First-principles data

crystal, symmetry, system, observed, theory, average volume per atom [Å³ per atom]
SnCaSe2, P4/mmm, -, -, r²SCAN, 27
FrCsAgAlCl6, F-43m, -, -, PET-MAD-S 1.6 (machine-learned potential), 27
Ir3Pt, Cmmm, -, -, OFR2, 14
WTaS3Te, P3m1, -, -, rev-vdW-DF2, 21
CrTa2Ti, P4/mmm, -, -, MS0, 16
CuAu-ordered CuAlSe2, P-4m2, -1.6% uniaxial strain along [110], unstrained CuAlSe2 (I-42d): volume 21.54 Å³/atom (diffraction), PET-MAD-S 1.6+D3(BJ) (machine-learned potential), 21
Hf3S3Se2Te, R3, -, -, rVV10, 25
Al2GaInN4, P-42m, "(001) biaxial strain, ε = +2%", -, GGA-PBEsol, 12
Ti2W2GeSi, P4mm, -, -, HISS, 16
SrBa4Te5, R-3m, +3.6% uniaxial deformation along [0001], -, rev-vdW-DF2, 43
AlAg2BSe4, I-4, -, -, PET-OMAD-S (machine-learned potential), 21
VAu3SSe3, R3m, -, -, GGA-PBEsol, 26
SnGa2MgN4, Pmm2, -, -, GGA-PBEsol, 13
V3Ba2O9, P2_1, -, volume 14.70 Å³/atom (diffraction), r2SCAN+rVV10, 15
ScIr3Al2, P4/mmm, -, -, PET-MAD-S 1.6 (machine-learned potential), 15
Zn2AlFe9, P-3m1, -, -, MACE-MPA-0 (machine-learned potential), 12